First-principles data

## Sc3Pd2 (space group R-3), W substituting for Sc (10-fold site), 1 in 18
r2SCAN-L results
near-Fermi-level density of states (DOS, window half-width ≈ 0.4 eV): 1.037 states/eV per atom

## Fe3Sn4 (space group C2/m, no. 12), V(Sn)⁰ (site 1 of 2), 28 atoms per supercell
r²SCAN results
near-Fermi-level density of states (DOS, window half-width ≈ 0.4 eV): 0.554 states/eV per atom
M_tot per cell: 0.045 Bohr magnetons
highest spin moment of any atom: 2.672 Bohr magnetons

## Ta5W4Pd (space group P4/mmm), neutral W vacancy (8-fold site), 40-atom cell
r2SCAN+SOC results
near-Fermi-level density of states (DOS, window half-width ≈ 0.4 eV): 0.791 states/eV per atom

## InMg5Zn2 (space group Fmmm, no. 69), Mg(i)⁰, 32 atoms per supercell
DFT-LDA results
near-Fermi-level density of states (DOS, window half-width ≈ 0.4 eV): 0.378 states/eV per atom

## Al2GaRu3 (space group Cmmm, no. 65), V(Ru)⁰ (next to 6 Al and 2 Ga), 24 atoms per supercell
GGA-PBEsol results
near-Fermi-level density of states (DOS, window half-width ≈ 0.4 eV): 0.764 states/eV per atom

## CoO2Pd delafossite
BEEF-vdW results
remark: doubtful: the average over energy may be far from the value at the Fermi level itself, and can even change the other way
near-Fermi-level density of states (DOS, window half-width ≈ 0.4 eV): 0.254 states/eV per atom

## Ga2IrMn2PtRh2 (space group P-4m2, no. 115)
N12 results
near-Fermi-level density of states (DOS, window half-width ≈ 0.4 eV): 0.403 states/eV per atom
spin polarization P close to the Fermi level: 25.20 %
highest spin moment of any atom: 3.502 Bohr magnetons

## CaMg11Pd (space group P-1, no. 2)
r²SCAN results
near-Fermi-level density of states (DOS, window half-width ≈ 0.4 eV): 0.465 states/eV per atom

## Al2Au3Mn (space group C2/m, no. 12)
BLYP results
remark: not the ground state
near-Fermi-level density of states (DOS, window half-width ≈ 0.4 eV): 0.379 states/eV per atom
spin polarization P close to the Fermi level: -30.11 %
highest spin moment of any atom: 3.837 Bohr magnetons

## orthorhombic LaFeO3 (space group Pnma)
r²SCAN results
near-Fermi-level density of states (DOS, window half-width ≈ 0.4 eV): 0.154 states/eV per atom
spin polarization P close to the Fermi level: -26.30 %
highest spin moment of any atom: 4.058 Bohr magnetons
experiment: ordered moment = 4.6 μB (orthorhombic perovskite, for Fe)

## AlCu2Ti (space group P6_3/mmc, no. 194)
GGA-PBEsol results
near-Fermi-level density of states (DOS, window half-width ≈ 0.4 eV): 0.461 states/eV per atom

## Fe5As4 (space group Imm2)
HSE results
near-Fermi-level density of states (DOS, window half-width ≈ 0.4 eV): 0.280 states/eV per atom
spin polarization P close to the Fermi level: 7.24 %
highest spin moment of any atom: 3.076 Bohr magnetons

## Se4SnY5 (space group I4/m, no. 87)
HISS results
near-Fermi-level density of states (DOS, window half-width ≈ 0.4 eV): 0.350 states/eV per atom

## CaO4Pt2 (space group P4_2/mmc, no. 131)
MS-B86bl results
near-Fermi-level density of states (DOS, window half-width ≈ 0.4 eV): 0.618 states/eV per atom

## C2PS3Y6 (space group C2/m, no. 12)
TM results
near-Fermi-level density of states (DOS, window half-width ≈ 0.4 eV): 0.174 states/eV per atom

## GaLa3YZn3 (space group R3m, no. 160)
rVV10 results
near-Fermi-level density of states (DOS, window half-width ≈ 0.4 eV): 0.942 states/eV per atom

## Ag3In3Ni4 (space group P-3m1, no. 164)
v2-sregTM results
near-Fermi-level density of states (DOS, window half-width ≈ 0.4 eV): 0.578 states/eV per atom

## AgCu3O12V4 (space group Im-3, no. 204), Ag(V)⁰, 40 atoms per supercell
r²SCAN results
remark: doubtful: a missing or small moment may come from starting with too little spin, or none
near-Fermi-level density of states (DOS, window half-width ≈ 0.4 eV): 0.390 states/eV per atom

## Se2Te6TiZr3 (space group P2/m, no. 10)
MVS results
near-Fermi-level density of states (DOS, window half-width ≈ 0.4 eV): 0.260 states/eV per atom

## CaF2-type CoSi2, Pd(Si), 1 in every 32 substituted
r2SCAN+rVV10 results
near-Fermi-level density of states (DOS, window half-width ≈ 0.4 eV): 0.372 states/eV per atom

## CdS2Sn (space group P4/mmm, no. 123)
r2SCAN+rVV10 results
near-Fermi-level density of states (DOS, window half-width ≈ 0.4 eV): 0.139 states/eV per atom

## CuGe3V12 (space group Pmmm, no. 47), Cu(V)⁰ (site 3 of 5), 32 atoms per supercell
GGA-PBEsol results
near-Fermi-level density of states (DOS, window half-width ≈ 0.4 eV): 1.195 states/eV per atom

## Cl6ISe6W (space group P-1, no. 2), V(Se)⁰ (site 3 of 3), 28 atoms per supercell
HSE06+D3(BJ) results
remark: doubtful: the run may have ended in a false, metastable or unconverged electronic or spin state
near-Fermi-level density of states (DOS, window half-width ≈ 0.4 eV): 0.316 states/eV per atom

## Ga9Hf2Mg (space group P4/mmm, no. 123), V(Hf)⁰, 24 atoms per supercell
EV93 results
near-Fermi-level density of states (DOS, window half-width ≈ 0.4 eV): 0.394 states/eV per atom